First-principles data

Crystal, Symmetry, System, Method, Remark, Result, experimental value
Au1 Sn1, #191, -, AM05, -, lowest optical phonon at the zone centre (negative if imaginary) -41.55 cm⁻¹, -
In2 O3, #148, applied [11-20]–[1-100] shear of +2.25%, DFT-PBEsol, -, calculated smallest direct gap 1.159 eV, In2 O3 (Ia-3): optical gap = 3.75 eV (undoped)
Pd1 Ru2 Si2, #127, -, DFT (LDA), -, volume 13.0 Å³/atom, -
Se1 V2, #129, at the lattice parameters of V2Te, PBEsol+DMFT, -, largest lasting moment of a d shell in the paramagnet 0.336 μB; largest instantaneous moment of a d shell 1.950 μB; mass enhancement of the quasiparticles 1.351, -
AgScSe2, I-42d, -, r²SCANh, -, calculated band gap 2.52 eV, -
Na2HgSiS4, I-42m, -, MS1, -, calculated smallest direct gap 2.114 eV, -
C3 Ge1 Nb3 Sn1, #38, -, DFT-HSE06, -, density of states within about 0.2 eV of the Fermi level 0.247 states/eV per atom, -
Cd1 Se2 Sn1, #186, -, DFT (LDA), -, volume 27.4 Å³/atom, -
CsLaS2, R3m, -, DFT-PBEsol, -, calculated band gap 2.53 eV, -
Al3 As1 Cd3 Sb2 Se3, #8, -, DFT-PBEsol, doubtful, static dielectric constant 12.2, -
RhCu, Pm-3m, -, DFT-PBEsol, without LO-TO splitting, highest zone-center phonon 249 cm-1, -
As2 Ga4 P1 Sb1, #25, -, GFN1-xTB (tight binding), -, volume 24.7 Å³/atom, -
Rh5 Ta3, #65, (001)-plane biaxial strain: -0.8%, DFT-r2SCAN, -, "density of states within about 0.2 eV of the Fermi level 0.719 states/eV per atom; energy relative to the unstrained cell 1.648 meV/atom; mean in-plane stress, positive in tension -2.230 GPa", -
c-BN, -, under uniaxial strain of +2.4% in the [001] direction, DFT-PBEsol, -, calculated smallest direct gap 8.587 eV, "BN (hexagonal (layered), P63/mmc): smallest direct gap = 6.42 eV (film, 300 K, photocurrent excitation spectroscopy)"
Br4 Cs2 F2 Se1, #139, -, DFT-HSE06, -, calculated band gap 2.65 eV, -
CoAgTe4, P2/m, -, DFT-r2SCAN, -, density of states within about 0.2 eV of the Fermi level 0.394 states/eV per atom, -